DFT results

- B2 CuPd, substitutional Hf on the Pd site, 1 in every 16 substituted: HSE06 hybrid DFT (remark: doubtful: the average over energy may be far from the value at the Fermi level itself, and can even change the other way) density of electronic states g(E) within roughly 0.4 eV on either side of the Fermi level 0.204 states/eV per atom
- plutonium nickel silicide PuNi2Si2 [I4/mmm], substitutional W on the Pu site, 1 in every 8 substituted: r2SCAN meta-GGA density of electronic states g(E) within roughly 0.4 eV on either side of the Fermi level 0.875 states/eV per atom, spin polarization near EF -0.61 %, total spin magnetic moment of the cell 7.116 Bohr magnetons, maximum atom-resolved spin moment 4.918 Bohr magnetons
- zirconium tantalum molybdenum germanide ZrTa2MoGe2 [Fmm2]: MS-PBEl density of electronic states g(E) within roughly 0.4 eV on either side of the Fermi level 0.686 states/eV per atom
- SSe3TaW [P-3m1], neutral S monovacancy, supercell of 36 atoms: MS-PBEl density of electronic states g(E) within roughly 0.4 eV on either side of the Fermi level 0.365 states/eV per atom
- BrClCo2Te2 [Pmm2]: BEEF-vdW (remark: doubtful) density of electronic states g(E) within roughly 0.4 eV on either side of the Fermi level 0.768 states/eV per atom
- hafnium tantalum aluminum carbide Hf2Ta2AlC3 [P63/mmc], substitutional Ga on the Al site, 12.5% Ga substitution: DFT (PBEsol) density of electronic states g(E) within roughly 0.4 eV on either side of the Fermi level 0.257 states/eV per atom
- NbCrTe5 [P21/m]: TM density of electronic states g(E) within roughly 0.4 eV on either side of the Fermi level 0.294 states/eV per atom, spin polarization near EF 23.21 %, maximum atom-resolved spin moment 2.925 Bohr magnetons
- vanadium tin tantalum selenide VSn2TaSe8 [P2/m]: DFT-LDA density of electronic states g(E) within roughly 0.4 eV on either side of the Fermi level 0.538 states/eV per atom, spin polarization near EF 31.05 %, maximum atom-resolved spin moment 0.864 Bohr magnetons
- Mg3Pd2AuGa3 [P-62m]: WC (remark: doubtful) density of electronic states g(E) within roughly 0.4 eV on either side of the Fermi level 0.310 states/eV per atom
- V3Pd5 intermetallic [Cmmm], substitutional Ti on the vanadium site (next to 8 Pd and 4 V), 1 in every 12 substituted: HSE12s density of electronic states g(E) within roughly 0.4 eV on either side of the Fermi level 0.713 states/eV per atom
- RhPt2Bi4 [C2/m], neutral Bi-on-Rh antisite, 28-atom cell: HSE06 hybrid DFT density of electronic states g(E) within roughly 0.4 eV on either side of the Fermi level 0.411 states/eV per atom
- SrVO2H [P4/mmm]: DFT (PBEsol) density of electronic states g(E) within roughly 0.4 eV on either side of the Fermi level 0.474 states/eV per atom, spin polarization near EF 24.87 %, maximum atom-resolved spin moment 0.936 Bohr magnetons [measured: ordered moment 1.56 μB (for V)]
- SrZn3Ga intermetallic [I4mm], substitutional Sn on the Ga site, 1 in every 5 substituted: HSE06 hybrid DFT density of electronic states g(E) within roughly 0.4 eV on either side of the Fermi level 0.365 states/eV per atom
- Ti6Al2N [Fm-3m], neutral Al vacancy, 36-atom cell: HSE06 hybrid DFT density of electronic states g(E) within roughly 0.4 eV on either side of the Fermi level 0.736 states/eV per atom
- dicopper telluride [C2/m], substitutional S on the Te site, 1 in every 8 substituted: DFT-LDA density of electronic states g(E) within roughly 0.4 eV on either side of the Fermi level 0.232 states/eV per atom
- Al2As2InN [Cm], substitutional S on the N site, 1 in every 6 substituted: HSE06 hybrid DFT density of electronic states g(E) within roughly 0.4 eV on either side of the Fermi level 0.083 states/eV per atom